Computed values

Within r²SCAN, double perovskite Ca₃WO₆ is found to have a formation energy from the elements of -3.07 eV atom⁻¹. In the lab, Ca3WO6 (P21/c) shows a formation enthalpy of -3.0399 eV/atom (298 K).

rhombohedral InSe was studied in r2SCAN+D3, where its formation energy from the elements equals -0.67 eV atom⁻¹. Experimentally, it has a formation enthalpy of -118 kJ/mol (at 298 K).

cubic spinel CdCr₂O₄ was studied in r²SCAN, where its formation energy from the elements equals -2.13 eV atom⁻¹.

orthorhombic Ag2SO4 in Fddd was studied in MACE-MPA-0 (a learned potential that was trained on PBE), at its own relaxed structure and not DFT's, where its formation energy from the elements equals -0.81 eV atom⁻¹. Experiment gives it a formation enthalpy of -715 kJ/mol, or -1.06 eV/atom (orthorhombic, 298 K).

MgGa₂S₄ in No. 15 was studied in B3LYP, where its formation energy from the elements equals -1.09 eV atom⁻¹.

alpha-PbAlO(BO₃) was studied in GGA-PBE, where its formation energy from the elements equals -2.30 eV atom⁻¹.

Within GGA-PBEsol, monoclinic Na₃AlF₆ is found to have a formation energy from the elements of -3.13 eV atom⁻¹. Measurements on it find a formation enthalpy of -3317 kJ/mol, or -3.438 eV/atom (monoclinic, 298.15 K).

ZrGeTe₄ in No. 36 was studied in LDA, where its formation energy from the elements equals -0.52 eV atom⁻¹.

Within LAK, rock-salt ThN in No. 225 is found to have a formation energy from the elements of -1.63 eV atom⁻¹. Experiment gives it a formation enthalpy of -391.2 kJ/mol (298.15 K, National Bureau of Standards selected value).

ZrCl₃ in No. 193 was studied in HSE06+D3, where its formation energy from the elements equals -1.99 eV atom⁻¹. In experiments on ZrCl3 (phase not stated), the formation enthalpy is -179 kcal/mol (single crystal, 298.15 K).

Within GGA-PBE, VCl₃ in No. 148 is found to have a formation energy from the elements of -1.29 eV atom⁻¹. In the lab, it shows a formation enthalpy of -581 kJ/mol (BiI3 type).

Within r2SCANh, IrGe in No. 62 is found to have a formation energy from the elements of -0.40 eV atom⁻¹. As measured, IrGe (Pnma) has a formation enthalpy of -66.21 kJ/mol (direct synthesis calorimetry).

Within r2SCAN+D4, V2CAs in P63/mmc is found to have a formation energy from the elements of -0.65 eV atom⁻¹.

Within r²SCAN, Li2B4O7 in I41cd is found to have a formation energy from the elements of -2.58 eV atom⁻¹. Experiment gives it a formation enthalpy of -803.6 kcal/mol (polycrystal, 298 K, solution calorimetry).

Within B3LYP, Mo₂N in No. 141 is found to have a formation energy from the elements of -0.18 eV atom⁻¹. Experiment gives it a formation enthalpy of -69.61 kJ/mol, or -0.2405 eV/atom (powder, 298 K, combustion calorimetry).

Within revPBE, α-Dy₂S₃ is found to have a formation energy from the elements of -2.00 eV atom⁻¹.